r²SCAN predicts that Ta2VMn in P4/mmm has a plasma frequency of 4.72 eV, a rms Fermi velocity of 4.29 ×10⁵ m/s, a resistivity times mean free path of 10.3 ×10⁻¹⁶ Ω m², a lowest plasma frequency of 4.40 eV, a highest plasma frequency of 4.88 eV and a resistivity times mean free path along best axis of 9.93 ×10⁻¹⁶ Ω m².

r²SCAN+U gives Ba3CdPu2O9 in P321, No. 150 a formation energy of -2.94 eV/atom.

r²SCAN gives YAuS2 in Pnma, No. 62 an elastic constant (C11) of 67.6 GPa, an elastic constant (C12) of 33.2 GPa, an elastic constant (C13) of 59.8 GPa, an elastic constant (C22) of 76.3 GPa, an elastic constant (C23) of 35.9 GPa and an elastic constant (C33) of 97.7 GPa.

HSE06 predicts that InSnSb in Cm has a computed band gap of 0.00 eV.

r²SCAN gives LaPd6As4 in P-6m2 a states at the Fermi level of 0.46 per eV per atom.

r²SCAN shifted to the HSE06 gap predicts that La2SnO2S3 in Pnma, No. 62 has an onset of direct absorption at 1 per μm of 2.91 eV, a computed onset above band gap of 0.07 eV, an onset of direct absorption at 10 per μm of 3.77 eV, a direct absorption at 589 nm of 0.00 per μm and an efficiency of an ideal solar cell 0.5 μm thick by direct absorption of 5.5 %.

r²SCAN+rVV10 predicts that C12H12Cl3N2Sb in P-1, No. 2 has an energy above hull of 190 meV/atom, a cohesive energy of 4.75 eV/atom, a density of 1.95 g/cm³ and a formation energy with spin-orbit coupling of -0.183 eV/atom.

r²SCAN predicts that NbNiRuPt in Pmmm has a log moment slope with log volume of 2.39 and a hydrostatic bulk modulus of 261 GPa.

r²SCAN predicts that Ag2Mo2O7 in P-1 has a volume of 13.5 Å³/atom. Experiment gives it a volume of 13.36 Å³/atom (diffraction).

r²SCAN+rVV10 predicts that CaYCuTe3 in Cmcm, No. 63 has an electron density of states mass of 0.88 m_e, an effective density of conduction states at 300 K of 2.1e+19 per cm³, a distance to the next conduction band of 0.18 eV, a hole mass of 0.55 m_e, a hole density of states mass of 0.71 m_e and an effective density of valence states at 300 K of 1.5e+19 per cm³.

r²SCAN predicts that Ag2CrO4 in Fddd has an electrons per atom (filled shells, Ag 4d) of 9.8, a band centre from the valence band top (filled shells, Ag 4d) of -2.23 eV, an electrons per atom (filled shells, Cr 3d) of 3.9, a band centre from the valence band top (filled shells, Cr 3d) of -5.00 eV, an electrons per atom (filled shells, O 2p) of 4.8 and a band centre from the valence band top (filled shells, O 2p) of -3.92 eV.

r²SCAN gives Sr2MnZn2As2O2 in I4/mmm, No. 139 a bulk modulus of 73 GPa.

r²SCAN predicts that Ca3Pd3TlPb2 in Amm2, No. 38 has an interband ε2 (3 eV) of 7.5 and an interband ε2 (5 eV) of 5.0.

r²SCAN gives CoPt3Cu2 in Cmmm, No. 65 an electrons per atom (filled shells, Co 3d) of 7.6, a band centre from the Fermi level (filled shells, Co 3d) of -2.81 eV, an electrons per atom (filled shells, Pt 5d) of 9.1, a band centre from the Fermi level (filled shells, Pt 5d) of -3.34 eV, an electrons per atom (filled shells, Cu 3d) of 9.7 and a band centre from the Fermi level (filled shells, Cu 3d) of -2.46 eV.

r²SCAN gives V12Sn3Si in Pmmm, No. 47 a field gradient Vzz (Si) of -1.79 ×10²¹ V/m² and a field gradient's asymmetry (Si) of 0.32.

r²SCAN predicts that TiVMo2 in F-43m, No. 216 has a mean Bader basin volume (Ti) of 10.5 Å³, a mean Bader basin volume (V) of 12.4 Å³ and a mean Bader basin volume (Mo) of 19.2 Å³.

r²SCAN predicts that HfCu in P4mm, No. 99 has a plasma frequency of 3.00 eV, a rms Fermi velocity of 3.08 ×10⁵ m/s, a resistivity times mean free path of 19.2 ×10⁻¹⁶ Ω m², a lowest plasma frequency of 2.15 eV, a highest plasma frequency of 3.34 eV and a resistivity times mean free path along best axis of 15.8 ×10⁻¹⁶ Ω m².

r²SCAN gives FeCoSi in P-62m a reflectance (450 nm) of 48 %, a reflectance (550 nm) of 55 %, a reflectance (633 nm) of 55 % and a reflectance (650 nm) of 55 %.

r²SCAN gives LaYNi4Sn2 in P-6m2, No. 187 a volume of 18.9 Å³/atom.

r²SCAN+rVV10 gives RbUS4 in C2/c a formation energy of -1.26 eV/atom.

r²SCAN+U predicts that Zn2TiWO6 in R3, No. 146 has an electrons per atom (filled shells, O 2p) of 5.1 and a band centre from the valence band top (filled shells, O 2p) of -4.65 eV.

r²SCAN+rVV10 predicts that FrH2Cl in Pmmn has a volume of 24.6 Å³/atom.

r²SCAN predicts that Y3Mg3Pt2Cu in P-62m, No. 189 has a field gradient Vzz (Cu) of 0.72 ×10²¹ V/m², a field gradient's asymmetry (Cu) of 0.00, a quadrupole coupling size (Cu) of 3.85 MHz and a highest NQR line (Cu) of 1.92 MHz.

r²SCAN+rVV10 predicts that CaAu2Cl8 in C2/c, No. 15 has an energy above hull of 0.0 meV/atom, a cohesive energy of 2.95 eV/atom, a density of 4.01 g/cm³ and a formation energy with spin-orbit coupling of -1.115 eV/atom.

r²SCAN shifted to the HSE06 gap predicts that Na3ScCr2S6 in C2/m has a refractive index at long wavelengths of 2.47, an electronic permittivity of 6.11, a refractive index at 589 nm of 2.68, a birefringence at long wavelengths of 0.236, a birefringence at 589 nm of 0.340 and a Abbe number of 7.5.

r²SCAN+rVV10 predicts that LuI3 in R-3, No. 148 has a volume of 40.4 Å³/atom.

r²SCAN predicts that SrInGe in Pnma has a quadrupole coupling size (In) of 98.7 MHz, a highest NQR line (In) of 15.7 MHz, a field gradient Vzz (Ge) of 8.37 ×10²¹ V/m², a field gradient's asymmetry (Ge) of 0.25, a quadrupole coupling size (Ge) of 39.7 MHz and a highest NQR line (Ge) of 6.58 MHz.

r²SCAN+U+rVV10 gives RbWCl6 in C2/c a formation energy of -1.35 eV/atom.

r²SCAN+rVV10 predicts that K2MnTe2 in Ibam, No. 72 has an electron mass (along a) of 3.7 m_e, an electron mass (along c) of 7.5 m_e and an electron mass (along b) of 8.9 m_e.

r²SCAN+rVV10 predicts that CsRb3Ag2Sb2 in Pm has an electron mass (along b) of 0.26 m_e, an electron mass (at 16° from a) of 0.53 m_e and an electron mass (at 16° from the normal to the ab plane) of 0.68 m_e.

r²SCAN+rVV10 predicts that C12H8CdI2N2 in C2/c, No. 15 has a shear modulus of 4.5 GPa, a Young's modulus of 12.2 GPa, a Poisson ratio of 0.35, a density of 2.73 g/cm³, a hydrostatic bulk modulus of 12.6 GPa and a universal anisotropy index of 6.1.

r²SCAN gives Zr2Cu5Zn12 in R-3m a field gradient Vzz (Zr) of -0.90 ×10²¹ V/m², a field gradient's asymmetry (Zr) of 0.00, a quadrupole coupling size (Zr) of 3.85 MHz and a highest NQR line (Zr) of 1.15 MHz.